Calculated properties

PdCrTe4 (P2/m) | r²SCAN+rVV10 | volume: 26 Å³ per atom
Cs2SiP2 (Ibam, No. 72) | DFT (r2SCAN) | volume: 33 Å³ per atom [experiment: volume = 32.66 Å³/atom (diffraction)]
antiperovskite AlLa3N (Pm-3m, No. 221) | DFT (r2SCAN) | volume: 27 Å³ per atom
Ir2Ti2Ca (I4/mmm, No. 139) | DFT (r2SCAN) | volume: 19 Å³ per atom
PbNaRbO3 (C2/c, No. 15) | r²SCAN+rVV10 | volume: 17 Å³ per atom
MnFe5Co6 (Immm) | DFT (r2SCAN) | volume: 12 Å³ per atom
Pt2BaS3 (P41212, No. 92) | DFT (r2SCAN) | volume: 24 Å³ per atom [experiment: volume = 23.55 Å³/atom (diffraction)]
ScB3O6 (C2) | DFT (r2SCAN) | volume: 11 Å³ per atom
BaCd4Ge3 (P4/mmm) | DFT (r2SCAN) | volume: 24 Å³ per atom
MnMg6O8 (Fm-3m, No. 225) | DFT (r2SCAN) | volume: 10 Å³ per atom
Cu3PS4 (I-42m) | hybrid DFT (HSE06) | volume: 18 Å³ per atom [experiment: Cu3PS4 (Pmn21): volume = 17.52 Å³/atom (diffraction)]
Ni3K2F8 (C2/m, No. 12) | DFT (r2SCAN) | volume: 15 Å³ per atom
Zn2As2O7 (Fd-3m) | hybrid DFT (HSE06) | volume: 10 Å³ per atom [experiment: Zn2As2O7 (C2/c): volume = 12.13 Å³/atom (240 K, diffraction)]
Ba2ZnSi2O7 (C2/c) | DFT (r2SCAN) | volume: 15 Å³ per atom [experiment: volume = 14.81 Å³/atom (293 K, diffraction)]
Nb3Sr4O10 (I4/mmm, No. 139) | DFT (r2SCAN) | volume: 14 Å³ per atom
Fe3Ti5 (P4/mmm, No. 123) | DFT (r2SCAN) | volume: 14 Å³ per atom